K₂CuIrH₆ (P3̄m1), Vac_Ir[0], 60-atom cell | MS-B86bl | calculated largest E_g near the Fermi energy 1.918 eV | calculated occupied-unoccupied gap 0.000 eV
InAl5P6 (C222) | WC | calculated largest E_g near the Fermi energy 1.496 eV | calculated occupied-unoccupied gap 1.496 eV
ferroelectric LiNbO3 (R3c), Te substituting for Li, 1 in 8 | HSE06 | calculated largest E_g near the Fermi energy 2.890 eV | calculated occupied-unoccupied gap 0.000 eV [experimental value: undoped LiNbO3 (R3c): optical gap 3.7 eV (298 K)]
β-gallium monosulfide, I_S, 1 in 16 | r²SCAN+rVV10+SOC | calculated largest E_g near the Fermi energy 1.181 eV | calculated occupied-unoccupied gap 0.000 eV [experimental value: undoped GaS (beta polytype, hexagonal, P63/mmc): band gap 2.53 eV (300 K, photomodulated reflectance)]
Ba₃MoO₆ (R3̄) | HSE06 | calculated largest E_g near the Fermi energy 3.806 eV | calculated occupied-unoccupied gap 3.806 eV
FrLiHgSe2 (I-4m2) | r²SCAN+D3(BJ)-ATM | calculated largest E_g near the Fermi energy 1.219 eV | calculated occupied-unoccupied gap 1.219 eV
magnesium aluminium oxide (MgAl₂O₄) (I4₁/amd), Ge_Mg, 1 in 4 | mBJ | calculated largest E_g near the Fermi energy 3.401 eV | calculated occupied-unoccupied gap 3.401 eV
Ge6Si9Sb (C2/m), far pair | HSE06 | calculated largest E_g near the Fermi energy 0.550 eV | calculated occupied-unoccupied gap 0.000 eV